Pt2Ti3Zn (space group Pmma, #51) / r²SCAN / shear modulus G 82 GPa / Young's modulus of elasticity 212 GPa
C2N2S2Sn (space group P-1, #2) / r2SCAN+rVV10 / formation energy per atom 0.12 eV per atom
GeTa(110) surface (space group Pnma, #62) / r²SCAN / surface energy per unit area 0.77 J/m2
F6NiPt (space group R-3, #148) / Boltzmann equation in r2SCAN / relative coherence contribution to the lattice thermal conductivity at 300 K (BTE, r2SCAN) 2.00 % / mean relative phonon linewidth at 300 K (BTE, r2SCAN) 2.30 %
AgF6LuRb2 (space group I4/m, #87) / HSE / high-frequency dielectric constant 2.14 / frequency of the lowest Γ-point optical mode -25 cm^-1 / wavenumber of the highest vibrational mode at the Brillouin zone center with TO–LO splitting 493 cm^-1
AsNiO4Rb (space group R-3, #148) / r2SCAN+U, by a search for non-collinear orders / total magnetization from a noncollinear calculation 0.00 μB per formula unit
fresnoite-type O8Rb2V3 / r2SCAN+U / shear modulus G 21 GPa / Young's modulus of elasticity 55 GPa
kotoite-type B2Co3O6 / r²SCAN / volume per atom 9.4 A^3/atom [experimental value: volume = 9.49 Å³/atom (diffraction)]
TiW3 (space group Immm, #71) / r²SCAN / rms electron velocity at the Fermi level 5.13 10⁵ m/s / ωp,a 6.28 eV / b-axis plasma frequency 5.92 eV / plasma frequency along the c axis 4.84 eV
GeS3Si (space group P2_1/c, #14), gap: G0W0, wavelength: 193, period: 100, width: 30, height: 150 / Meep, on r2SCAN with the gap of G0W0 from r2SCAN / WGP extinction ratio at 193 nm 36.1 dB / pass-axis transmittance of the wire grid at 193 nm 22 %
Th2Au3Al4Si2 (space group Cmmm), (170) surface / r²SCAN / electron work function 4.00 eV
F6MnSn (space group R-3, #148) / Boltzmann equation in r2SCAN (remark: without scattering by spins) / κph anisotropy ratio (max/min, 300 K, r2SCAN-BTE) 1.38 / κ_lat along the lowest-conductivity axis (T = 300 K, BTE, r²SCAN) 3.17 W/mK / avg. lattice thermal conductivity (LTC) at 300 K with the r2SCAN meta-GGA 3.57 W/mK
HfSSe(0001) surface (space group P3m1, #156) / r2SCAN+rVV10 / surface energy per unit area 0.16 J/m2
Cl2Hg (space group Pnma, #62) / perturbation theory for the Raman spectrum (r2SCAN, on rev-vdW-DF2's modes) / area of the most intense Raman band as a percentage of the total spectral area 51 %
BaO6W2 (space group Cmcm, #63) / r²SCAN / net spin moment 0.00 μ_B/atom
AsOSbSr4 (space group P4/nmm, #129), temperature: 300 / HSE / κL along the highest-κL direction (BTE, HSE06, 300 K) 1.58 W/mK / average isotopically pure lattice thermal conductivity at 300 K (BTE, HSE06) 1.35 W/mK / HSE06-BTE ratio of four-phonon to total scattering for heat-conducting modes at T = 300 K 19.5 % / thermal-conductivity-weighted median phonon mean free path at 300 K from HSE06 BTE calculations 16.1 nm / lattice thermal conductivity along the a axis at 300 K from the Boltzmann transport equation with HSE06 1.58 W/mK / HSE06 phonon thermal conductivity in the b direction at 300 K from Boltzmann transport theory 1.58 W/mK
YCrB4 (space group Pbam), (110) surface / r²SCAN / electron work function 3.71 eV
AlNi3O6 (space group P-3m1, #164) / r2SCAN+U (remark: the magnetic order is undecided) / net spin moment 0.30 μ_B/atom
pyrochlore Mn2O7Y2(211) surface / r2SCAN+U / surface energy per unit area 1.96 J/m2
Cu2ZnSiS4 (space group Pmn21) / ensemble Monte Carlo (on r2SCAN's valleys corrected by HSE06) / drift velocity of electrons in an electric field of 100 kV/cm 1.27 10⁷ cm/s
Al5Fe (space group I4/mcm, #140) / r2SCAN+DMFT at 600 K with a fixed double counting (remark: with mostly assumed scattering) / electronic contribution to the thermal conductivity of the paramagnetic phase at 600 K (DMFT) 17.8 W/mK
GePtZn(100) surface (space group Pnma, #62) / r²SCAN / electron work function 4.36 eV
cubic spinel CoFe2O4 / r²SCAN / volume per atom 10.5 A^3/atom
NaInW2O8 (space group P2/c) / r²SCAN / high-frequency dielectric constant 4.00 / frequency of the lowest Γ-point optical mode 62 cm^-1 / wavenumber of the highest vibrational mode at the Brillouin zone center with TO–LO splitting 991 cm^-1
SrPd2Al5 (space group Immm) / r²SCAN / shear modulus G 48 GPa / Young's modulus of elasticity 121 GPa
As2CuO6 (space group C2/m, #12) / r2SCAN+U / largest atom-resolved magnetic moment 0.78 μ_B / Js 0.00 T / energy gain of the FM state over the most stable alternative spin configuration -7 meV per magnetic atom
CaGa2Mg2Sn2 (space group Immm, #71) / r²SCAN / shear modulus G 24 GPa / Young's modulus of elasticity 62 GPa
Ba6ZrO8 (space group Fm-3m) / r²SCAN (remark: without LO-TO splitting) / highest optical phonon frequency at Γ 544 cm^-1
AsMgPSn(013) surface (space group I2_12_12_1, #24) / r2SCAN+rVV10 / surface energy per unit area 0.89 J/m2
CuInS5Zn3 (space group C222_1, #20) / r2SCANh / computed smallest direct gap 2.06 eV / computed Eg^SOC 2.05 eV / calculated density 4.39 g/cm^3 / formation energy with respect to competing phases 4 meV per atom
B2O6PbTi(10-17) surface (space group R-3, #148) / r²SCAN / surface energy per unit area 0.55 J/m2
Cs2Te2 (space group Pbam, #55), gap: HSE06, wavelength: 589, thickness: 500 / r2SCAN with independent particles and HSE06's gap, at long wavelengths / static refractive index in the independent-particle approximation 2.26 / long-wavelength birefringence in the independent-particle approximation 0.385